Calculated properties

At the DFT-r2SCAN level, ordered Ta0.5Nb0.5SiC2 (space group #156) (P3m1-type order, 30% pairs of dissimilar atoms) shows a density of states within about 0.4 eV of the Fermi level of 0.320 states/eV per atom.

According to DFT (LDA), CaHgOS (space group #186) ((0001)-plane biaxial strain: +0.8%) has a calculated smallest direct gap of 0.689 eV.

At the SCAN level, the scandium cadmium carbide ScCd3C (space group #221) (lattice parameters set to ScAg3C values) (remark: doubtful) shows a density of states within about 0.2 eV of the Fermi level of 0.321 states/eV per atom.

According to DFT-PBE, the cadmium aluminum hafnium oxide CdAl2HfO6 (space group #164) has a lattice constant a of 3.405 Å, a lattice constant c of 11.45 Å, a density of 6.365 g/cm³, a mean distance to the nearest neighbour of 1.922 Å, a shortest distance from Hf to its first shell of neighbours of 2.127 Å and a longest distance from Hf to its first shell of neighbours of 2.355 Å.

At the DFT-HSE06 level, ordered Cd0.5Hg0.5S0.5Se0.5 (space group #160) (-0.5% axial strain in the [0001] direction) shows a calculated band gap of 0.46 eV.

According to DFT-PBEsol, ordered TiW0.5Mo0.5Al6 (space group #139) has a lattice constant a of 5.360 Å, a lattice constant c of 16.81 Å, a density of 4.810 g/cm³, a mean distance to the nearest neighbour of 2.680 Å, a shortest distance from Al to its first shell of neighbours of 2.680 Å and a longest distance from Al to its first shell of neighbours of 2.837 Å.

According to DFT-r2SCAN, LuYOsCu (space group F-43m) has a volume of 19.3 Å³/atom.

According to PET-OMAD-S (machine-learned potential), Ga2AlAs3 (space group I-4m2) (on the lattice of In2AlAs3) has a shear modulus (Hill average) of 33.70 GPa, a Young's modulus (Hill average) of 75.86 GPa, an elastic constant C11 of 82.42 GPa, an elastic constant C12 of 2.46 GPa, an elastic constant C13 of 16.34 GPa and an elastic constant C33 of 68.81 GPa.

At the PET-MAD-S 1.6 (machine-learned potential) level, the hafnium molybdenum nitride HfMoN2 (space group #187) ((0001)-plane biaxial strain: +1%) shows an energy relative to the unstrained cell of 3.579 meV/atom and a mean in-plane stress, positive in tension of 5.357 GPa.

Measurements on Ir (phase not stated) find a bulk modulus of 355 GPa (measurement temperature between 1 and 300 K). According to DFT-PBEsol, hexagonal close-packed iridium has a bulk modulus of 388 GPa.

At the DFT-HSE06 level, a 2D slab of ordered Zr0.75Ti0.25S2 shows a calculated smallest direct gap of 1.544 eV.

Experimentally, unstrained C (diamond, Fd-3m) has a band gap of 5.5 eV (298 K). At the GW (G₀W₀@PBE) level, diamond (carbon) ((110)-plane biaxial strain: +1%) shows a calculated band gap of 5.39 eV.

According to DFT-PBE, the manganese iron arsenide Mn3FeAs4 (space group #6) has a formation energy of -0.25 eV/atom.

According to DFT-r2SCAN, the sodium zinc vanadium oxide NaZnVO4 (space group #63) has a largest spin moment on one atom of 0.000 μB.

At the MACE-MPA-0 (machine-learned potential) level, Co11Pd3 (space group P3m1) (remark: without LO-TO splitting) shows a highest zone-center phonon frequency of 259 cm-1.

According to DFT-r2SCAN, In3Te2S (space group #164) ((0001) biaxial strain, ε∥ = +1.5%, ε⊥ = 0) has a mean distance to the nearest neighbour of 2.992 Å, a shortest distance from S to its first shell of neighbours of 2.916 Å and a longest distance from S to its first shell of neighbours of 2.916 Å.

In experiments on GeTe (R3m), the formation enthalpy is -7.8 kcal/mol (298 K). At the PET-MAD-S 1.6 (machine-learned potential) level, rhombohedral germanium(II) telluride shows a formation energy of -0.04 eV/atom.

At the DFT-PBE level, PdCo3 intermetallic (space group #187) shows a density of 9.674 g/cm³, a mean distance to the nearest neighbour of 2.492 Å, a lattice constant a of 2.604 Å, a lattice constant c of 8.278 Å and a mean distance from the Pd site to its 12 nearest neighbours of 2.634 Å.

According to DFT-r2SCAN, Ge11Sn3 (space group #8) has a density of states within about 0.4 eV of the Fermi level of 0.034 states/eV per atom.

At the DFT (LDA) level, PtZnSeTe (space group #123) (remark: doubtful: it includes the strain energy of another functional's geometry) shows a formation energy of -0.22 eV/atom.

In experiments on Hg2Br2 (I4/mmm), the formation enthalpy is -206.9 kJ/mol (298 K). According to rev-vdW-DF2, mercury monobromide (space group #225) has a formation energy of -0.34 eV/atom.

Measurements on CuInO2 (R-3m) find a volume of 13.60 Å³/atom (diffraction). According to PW91, copper indium oxide (space group #187) has a volume of 13.7 Å³/atom.

At the r²SCAN+D3(BJ) level, Al2SiO5 (space group #15) (remark: doubtful: it includes the strain energy of another functional's geometry) shows an energy relative to the Pnma structure of 58.36 meV/atom.

According to DFT (LDA), γ′-Fe4C (space group #221) (FM spin arrangement) (remark: doubtful: it includes the strain energy of another functional's geometry) has a formation energy of 0.14 eV/atom.